First-principles data

Al7Au2Sr3 (C2/m), In_Al (7-fold site), 1/21 substitution
functional: HSEsol
average DOS within approximately ±0.4 eV of the Fermi level: 0.352 states/eV per atom

Al7Nb4Ta2 (R-3m)
functional: r²SCAN
average DOS within approximately ±0.4 eV of the Fermi level: 0.575 states/eV per atom
ΔE_mix vs. R-3m Ta6Al7 and R-3m Nb6Al7: 2.361 meV atom⁻¹

V7Co6 (R-3m), (10-11) surface, 8.0 Å film
functional: r2SCAN+rVV10
average DOS within approximately ±0.2 eV of the Fermi level: 1.375 states/eV per atom

La3Bi7 (Cmmm)
functional: PBEsol
average DOS within approximately ±0.2 eV of the Fermi level: 0.532 states/eV per atom

(11-20)-oriented GdRbO2 surface (R-3m), slab thickness = 7.0 Å
functional: PBEsol
surface formation energy: 0.88 J m-2

nickel diselenide, Br_Se in a sheet, 5.56% Br substitution
functional: r²SCAN
total spin magnetic moment of the cell: 1 μB
maximum local spin moment: 0.403 μB

InPdTi (P63/mmc)
functional: HISS
average DOS within approximately ±0.4 eV of the Fermi level: 0.509 states/eV per atom

Zr2HfN3 (P-6m2), neutral Zr_Hf, cell size N_atoms = 48
functional: HISS
average DOS within approximately ±0.4 eV of the Fermi level: 0.180 states/eV per atom

(010)-oriented AlIn4P2As3 surface (Cm), slab thickness = 8.4 Å
functional: rMS-RPBEl
E_vac − E_CBM: 3.69 eV

Ga2AgInS4 (I4/m)
functional: PET-OMat-S (machine-learned potential)
ΔE_mix vs. I4/mcm InGaS2 and I4/mcm AgGaS2: 9.958 meV atom⁻¹

ReMo3S6Te2 (P1), As_S (site 6 of 6), 1/12 substitution
functional: vdW-DF-cx
average DOS within approximately ±0.4 eV of the Fermi level: 0.234 states/eV per atom

MgZr2, (10-11) film, about 14 Å thick
functional: LDA
theoretical VBM–CBM gap: 0.00 eV

Sc5PS4 (Immm), (001) surface, 9.1 Å film
functional: PBEsol
surface formation energy: 1.23 J m-2

hexagonal magnesium diboride
functional: PBEsol
V/N: 9.5 A^3/atom
lab value: volume 9.68 Å³/atom (diffraction)

CdZnO2 (Cm)
functional: HSE06
theoretical maximum bandgap in the neighbourhood of the Fermi energy: 1.468 eV
theoretical HOMO-LUMO gap: 1.468 eV

SnAu2Mg (Fm-3m)
functional: optB86b-vdW
average DOS within approximately ±0.2 eV of the Fermi level: 0.287 states/eV per atom
mean Fermi velocity ⟨vF⟩: 11.30 10⁵ m/s

(110)-oriented ZnPd2Mg surface (P4/mmm), slab thickness = 4.2 Å
functional: PBEsol
surface formation energy: 1.42 J m-2

SnNi6Y12 (Im-3)
functional: AM05
average DOS within approximately ±0.4 eV of the Fermi level: 0.866 states/eV per atom

W3TaS2Se6 (Pmm2), neutral v_W (site 2 of 3), 24-atom supercell, referenced to the pure elements
functional: MACE-MPA-0 (machine-learned potential)
remark: doubtful: it includes the strain energy of another functional's geometry
formation energy: 3.83 eV

CuPdHf, thin (110)-oriented layer, roughly 7 Å in thickness, outermost Cu sites occupied by Mn
functional: LDA
average DOS within approximately ±0.2 eV of the Fermi level: 0.949 states/eV per atom
spin polarization near the Fermi level: -37.10 %
maximum local spin moment: 3.275 μB

triiron carbide (R-3c), N_C, 1/8 substitution
functional: HSE06
total spin magnetic moment of the cell: 60.26 μB
maximum local spin moment: 2.736 μB

MnMgTeSe (Pmm2)
functional: r²SCAN
magnetic moment: 1.25 μB per atom

(100)-oriented HgCuSI surface (Pna21), slab thickness = 10.6 Å
functional: HSEsol
remark: doubtful: it includes the strain energy of another functional's geometry
surface formation energy: 0.16 J m-2

CuPt4Nb5 (P4/mmm), neutral v_Pt (site 1 of 2), cell size N_atoms = 40
functional: r2SCAN+SOC
average DOS within approximately ±0.4 eV of the Fermi level: 0.732 states/eV per atom